{"formula": "La9Rh2Si2P7", "sg": "I4/mmm", "xc": "r²SCAN", "formation energy [eV/atom]": -1.58}
{"formula": "CsGdO2", "sg": "P63/mmc, no. 194", "xc": "GGA-PBE", "formation energy [eV/atom]": -2.56}
{"formula": "PbThF6", "sg": "Pmma", "xc": "r2SCAN+rVV10", "formation energy [eV/atom]": -3.78}
{"formula": "Cd3BeS4", "sg": "P-43m, no. 215", "xc": "r2SCANh", "formation energy [eV/atom]": -0.76}
{"formula": "RbMn3TiO8", "sg": "Cm, no. 8", "xc": "r²SCAN", "formation energy [eV/atom]": -2.32}
{"formula": "ZrCoInGa4", "sg": "P4/mmm", "xc": "r²SCAN", "formation energy [eV/atom]": -0.34}
{"formula": "NaLiGa2S4", "sg": "I-4, no. 82", "xc": "HSEsol", "formation energy [eV/atom]": -1.10}
{"formula": "MnCN2", "sg": "R-3m", "xc": "r²SCAN", "formation energy [eV/atom]": -0.30}
{"formula": "Ba2CoMoO6", "sg": "I4/mmm", "xc": "r²SCAN", "formation energy [eV/atom]": -2.50}
{"formula": "Mn2NbAl", "sg": "Fm-3m, no. 225", "xc": "r²SCAN", "formation energy [eV/atom]": -0.23}
{"formula": "LiTaMoO6", "sg": "P42nm, no. 102", "xc": "r2SCAN+rVV10", "formation energy [eV/atom]": -2.54}
{"formula": "Cs2Fe2O(AsO4)2", "sg": "P-3m1, no. 164", "xc": "r2SCAN+U", "formation energy [eV/atom]": -1.64}
{"formula": "BaCuGaH6", "sg": "P3m1, no. 156", "xc": "r²SCAN", "formation energy [eV/atom]": -0.11}
{"formula": "AgSnF8", "sg": "C2/c, no. 15", "xc": "r²SCAN", "formation energy [eV/atom]": -1.73}
{"formula": "UCuSi", "sg": "P63/mmc", "xc": "r²SCAN", "formation energy [eV/atom]": -0.35}
{"formula": "CdAs", "sg": "P42/mnm, no. 136", "xc": "r²SCAN", "formation energy [eV/atom]": -0.16}
{"formula": "LiLa2NbO6", "sg": "R-3, no. 148", "xc": "r²SCAN", "formation energy [eV/atom]": -3.30}
{"formula": "PdIn", "sg": "Fm-3m, no. 225", "experiment": "PdIn (Pm-3m): formation enthalpy -122.8 kJ/mol, or -0.6364 eV/atom (powder, 320 K, liquid-tin solution calorimetry)", "xc": "r²SCAN", "formation energy [eV/atom]": -0.32}
{"formula": "MgCrMoO4", "sg": "Imma, no. 74", "xc": "r2SCAN+U", "formation energy [eV/atom]": -2.42}
{"formula": "Fe3ICl5", "sg": "P31m, no. 157", "xc": "r2SCAN+rVV10", "formation energy [eV/atom]": -1.00}
{"formula": "BeB2C2", "sg": "P3m1", "xc": "r²SCAN", "formation energy [eV/atom]": 0.01}
{"formula": "lead fluorobromide (PbBrF)", "sg": "P4/nmm, no. 129", "xc": "GGA-PBE", "formation energy [eV/atom]": -1.66}
{"formula": "TiMn6Ir6", "sg": "Cmmm, no. 65", "xc": "r²SCAN", "formation energy [eV/atom]": -0.49}
{"formula": "ScOs3B4", "sg": "Pmmn, no. 59", "xc": "r²SCAN", "formation energy [eV/atom]": -0.44}